{"formula": "ZrAs2O6F2", "sg": "P-3m1", "case": "at 6 GPa", "xc": "DFT-LDA", "cell volume per atom [Å^3/atom]": 11.6}
{"formula": "TiTaWGa", "sg": "F-43m", "xc": "SCAN+rVV10", "remark": "doubtful", "average vF [10⁵ m/s]": 1.994}
{"formula": "rocksalt NaBr", "case": "+2% axial strain in the [110] direction", "xc": "GGA-PBEsol", "cell volume per atom [Å^3/atom]": 26.1, "measured": "unstrained NaBr (Fm-3m): volume = 26.64 Å³/atom (diffraction)"}
{"formula": "Pb2BiSbSe5", "sg": "Cm", "case": "keeping the Sn2BiSbSe5 lattice", "xc": "r²SCAN", "remark": "without LO-TO splitting", "maximum zone-center phonon frequency (no LO-TO splitting) [cm^-1]": 182}
{"formula": "In2GaAsBi2", "sg": "I-4m2", "case": "keeping the In2GaAsSb2 lattice", "xc": "r2SCAN-L", "DOS within ~0.2 eV of EF [states/eV per atom]": 0.035}
{"formula": "BaSrZnO2Br2", "sg": "Cm", "xc": "optB86b-vdW", "electron effective mass [m₀]": 0.37}
{"formula": "ZrSnTe4", "sg": "P3m1", "xc": "HSE06+D3(BJ)", "computed band-gap energy [eV]": 0.00}
{"formula": "V8CrW3", "sg": "C2/m", "xc": "GGA-PBEsol", "mass per unit volume [g/cc]": 10.36, "average nearest-neighbour interatomic distance [Å]": 2.535, "lattice parameter a [Å]": 8.632, "b [Å]": 6.011, "length of lattice vector c [Å]": 6.606, "cell angle beta (conventional cell) [degrees]": 108.9}
{"formula": "Sc2AgGa3", "sg": "P3m1", "xc": "SOGGA", "cell volume per atom [Å^3/atom]": 17.7}
{"formula": "Mg4ZnCdS6", "sg": "C2/m", "case": "pressurized to 20 GPa", "xc": "DD-RSH-CAM", "computed smallest direct gap [eV]": 3.447}
{"formula": "Na3LiTe2", "sg": "P-4m2", "xc": "r2SCAN0", "computed band-gap energy [eV]": 4.04}
{"formula": "W2Ru6AlGa3", "sg": "I4mm", "xc": "PET-MAD-S 1.6 (machine-learned potential)", "Voigt–Reuss–Hill shear modulus [GPa]": 90.72, "E_VRH [GPa]": 237.9, "highest Γ-point phonon frequency of the simulation cell [cm^-1]": 328.1, "Poisson's ratio (Voigt–Reuss–Hill average)": 0.311, "longitudinal wave velocity of the polycrystalline aggregate [km s⁻¹]": 5.244, "vt (polycrystal) [km s⁻¹]": 2.744}
{"formula": "Zr4RhIn", "sg": "P4/mmm", "xc": "DFT-LDA", "E_form [eV/atom]": -0.42}
{"formula": "BeCdSe2", "sg": "C2", "xc": "AFQMC", "cohesive energy Ec [eV/atom]": 3.252}
{"formula": "Ba2Ga2TaNbO10", "sg": "P-1", "case": "-1.2% biaxial strain in the (001) plane", "xc": "r²SCAN", "cell volume per atom [Å^3/atom]": 14.0}
{"formula": "Cs2GeF2Cl4", "sg": "I4/mmm", "xc": "HISS", "computed band-gap energy [eV]": 5.26}